DFT results

[r2SCAN] ThMn3Al2 (No. 191): formation energy per atom = -0.25 eV atom⁻¹
[r²SCANh] chalcopyrite CdGeP2 (I-42d), no spin: cell volume per atom = 22.3 A^3/atom; vs experimental value: CdGeP2 (I-42d): volume 22.15 Å³/atom (diffraction)
[the study of adsorption in HSE06+D4 (starting from r²SCAN's structures)] Li3CoMn2O6 (No. 5), (10-1) surface plane: CO adsorption energy (HSE06+D4) = -0.51 eV, H2O adsorption energy (HSE06+D4) = -0.91 eV, adsorption energy of CO relative to that of H2O at the HSE06-D4 level = 0.40 eV
[HSE06+D3] CdGa2SiAs4 (No. 121): theoretical Eg = 1.42 eV
[r²SCAN+rVV10] In5P3S3 (No. 25): shear modulus μ = 18 GPa, E-modulus = 46 GPa
[r2SCAN] Cr3B2 (P4/mbm), no spin: formation energy per atom = -0.30 eV atom⁻¹
[r2SCAN] tetragonal BaMoO4: ρ_calc = 4.91 g/cm³, signed distance to the hull of all other phases (positive above) = -116 meV/atom, cohesive energy of the solid = 5.93 eV atom⁻¹; vs experimental value: density 4.975 g/cm³ (298 K)
[r2SCAN] Nb3N2 (No. 71): B0 = 276 GPa